DFT results

Crystal & Symmetry & System & Theory & Remark & Result & experiment \\
\hline
monoclinic C$_{2}$N$_{2}$S$_{2}$Zn & C2/m & at 0.5 gigapascals & rVV10 & - & cell volume per atom 16 Å3/atom & - \\
monoclinic PbPd$_{8}$Sn$_{3}$ & Pm & -2% [100] uniaxial strain & DFT (r2SCAN) & - & cell volume per atom 17 Å3/atom & - \\
In2Al6Sb5As3 & P3m1 & -1.5% biaxial strain in the (0001) plane & TASK & - & E$_{onset}$ (α = 10 μm⁻¹) 3.102 eV; optical reflectance for 589 nm light 27.32 %; n at 589 nm 3.188; extinction coefficient κ (λ = 589 nm) 0.071; n at 193 nm 1.430; extinction coefficient κ (λ = 193 nm) 2.675 & - \\
monoclinic AgCrTe$_{2}$ & Cm & - & DFT (r2SCAN) & not the ground state & net magnetization 0.0 Bohr magnetons per atom & - \\
CoNi2Cd & P4/mmm & - & DFT-PBEsol & - & cell volume per atom 12 Å3/atom & - \\
monoclinic CdPb$_{2}$SnTe$_{4}$ & P2/m & - & LAK & - & cell volume per atom 35 Å3/atom & - \\
ZrTi2PdSi4 & Pm & +0.8% biaxial strain in the (010) plane & DFT (r2SCAN) & - & first-shell Ti bond distance (max.) 3.039 angstrom; ε$_{zz}$ (z normal to the (010) plane) -0.675 % & - \\
CoNiPt2 & Pmmm & Pmmm order with 50% unlike pairs & DFT-PBEsol & - & computed E$_{gap}$ 0.0 eV & - \\
monoclinic AsS$_{3}$Sc$_{3}$ & P2$_{1}$/m & - & DFT (r2SCAN) & - & frequency of the lowest Γ-point optical mode (negative values denote imaginary frequencies) 66.46 cm^-1 & - \\
tetragonal BaHf$_{2}$O$_{6}$Sr & I$\bar{4}$2m & - & DFT-PBEsol & - & cell volume per atom 14 Å3/atom & - \\
rhombohedral O$_{8}$SbTi$_{3}$Zn$_{2}$ & R$\bar{3}$m & - & DFT (r2SCAN) & - & lattice parameter a 5.858 angstrom; cell parameter along the c axis 16.25 angstrom; ρ$_{calc}$ 5.407 g/cm^3; mean NN distance 2.029 angstrom; minimum distance from Sb to its nearest neighbors 2.243 angstrom; first-shell Sb bond distance (max.) 2.243 angstrom & - \\
monoclinic O$_{6}$PbSr$_{2}$Zr & P2$_{1}$/c & - & hybrid DFT (HSE06) & - & E$_{onset}$ (α = 10 μm⁻¹) 4.451 eV; optical reflectance for 589 nm light 12.34 %; n at 589 nm 2.083; extinction coefficient κ (λ = 589 nm) 0.000; n at 193 nm 2.282; extinction coefficient κ (λ = 193 nm) 0.153 & - \\
tetragonal InRu$_{2}$Y$_{3}$ & P4/mmm & - & hybrid DFT (HSE06) & - & cell volume per atom 22 Å3/atom & - \\
tetragonal Bi$_{2}$Rb$_{2}$Sc$_{2}$Te & I4/mmm & - & PET-OMat-S (machine-learned potential) & - & enthalpy of formation -0.6 eV per atom & - \\
Ga5InP4Sb2 & P3m1 & - & PBEsol+D3 & - & enthalpy of formation -0.2 eV per atom & - \\
SrSiO3 & Pm-3m & - & MS2 & - & cell volume per atom 10 Å3/atom & SrSiO3 (C2/c): volume = 14.87 Å³/atom (293 K, diffraction) \\
orthorhombic Br$_{4}$HgLi$_{2}$ & Ama2 & - & DFT (r2SCAN) & - & total energy with respect to the I$\bar{4}$2m-ordered phase 12.09 meV/atom & - \\
triclinic As$_{3}$Cd$_{2}$PSi$_{2}$ & P1 & P1 ordering, 58% unlike pairs & DFT (r2SCAN) & - & ρ$_{calc}$ 4.715 g/cm^3; mean NN distance 2.373 angstrom; lattice parameter a 7.039 angstrom; b-axis lattice constant 7.049 angstrom; cell parameter along the c axis 8.101 angstrom & - \\
B11 TiAg & P4/nmm & -0.8% uniaxial strain along [110] & EAM (force field) & - & cell volume per atom 18 Å3/atom & unstrained TiAg (P4/mmm): volume = 17.17 Å³/atom (diffraction) \\
C4H12P10S8 & P-1 & - & PBEsol+D3(BJ) & - & harmonic mean of the directional hole effective masses 0.568 m0 & - \\
cubic TlY$_{3}$ & Pm$\bar{3}$m & - & DFT (r2SCAN) & without LO-TO splitting & highest-frequency Γ mode without LO–TO splitting 170 cm^-1 & - \\
monoclinic GeLa$_{3}$S$_{2}$ & C2/c & - & DFT-PBEsol & - & electronic density of states near the Fermi level (within about 0.4 eV) 0.377 states/eV per atom & - \\
orthorhombic BiLi$_{9}$Sb$_{2}$ & Immm & -1.5% (001) biaxial strain & GW (G₀W₀@r2SCAN) & - & computed smallest direct gap 1.288 eV & - \\
cubic BiCs$_{2}$I$_{6}$Li & Fm$\bar{3}$m & - & hybrid DFT (HSE06) & - & computed smallest direct gap 3.133 eV & - \\